Simulation summary

Experiment gives KTaO3 (Pm-3m) at ambient pressure a volume of 12.69 Å³/atom (298 K, diffraction). DFT-PBEsol gives cubic potassium tantalate (under an applied pressure of 2 GPa) an average volume per atom of 12.6 Å3/atom.
optB88-vdW gives B2 MgY an average DOS within approximately ±0.2 eV of the Fermi level of 1.251 states/eV per atom and an average Fermi velocity of 2.885 10⁵ m/s.
DFT-HSE06 gives AlBNP (P3m1, trigonal) (-1.5% uniaxial strain parallel to [1-100]) a computed VBM–CBM gap of 1.83 eV.
DFT-PBEsol predicts that GaAlP2 (P3m1) (+2% biaxial strain in the (0001) plane, other dimensions held) has an average nearest-neighbor distance of 2.389 Å, a d_min(Al–first shell) of 2.393 Å and a largest Al–ligand distance in the first coordination shell of 2.393 Å.
SevenNet-l3i5 (machine-learned potential) gives TaNaP2 (R-3m, rhombohedral) an average volume per atom of 19.2 Å3/atom.
When Ni2Y (Fd-3m) is measured, the volume is 15.04 Å³/atom (diffraction). DFT-PBEsol gives C15 Ni2Y an average volume per atom of 14.7 Å3/atom.
As measured, CaO (Fm-3m) has a bulk modulus of 112 GPa (298 K, isothermal). DFT-PBE predicts that rock-salt CaO (Fm-3m) has a B0 of 106 GPa.
PBE0 gives AlBNAs (R3m, rhombohedral) a computed VBM–CBM gap of 1.71 eV.
GFN1-xTB (tight binding) gives BN (F-43m) (-3% biaxial strain in the (110) plane, other dimensions held) an electron effective mass m* of 0.70 m₀.
Measurements on La (P63/mmc) find a density of 6.15 g/cm³ (at STP) and a = 3.77 Å (hex, 298 K). DFT-PBEsol predicts that dhcp lanthanum has a mass per unit volume of 6.805 g cm⁻³, an average nearest-neighbor distance of 3.616 Å, an a of 3.649 Å, a lattice parameter c of 11.76 Å and an average La-site bond length (12 nearest neighbors) of 3.633 Å.
DFT-PBEsol gives CsCl-type SiRu (Pm-3m) a bulk resistivity at room temperature of 4.4 μΩ-cm.
DFT-r2SCAN gives A15 IrV3 an average DOS within approximately ±0.2 eV of the Fermi level of 0.506 states/eV per atom.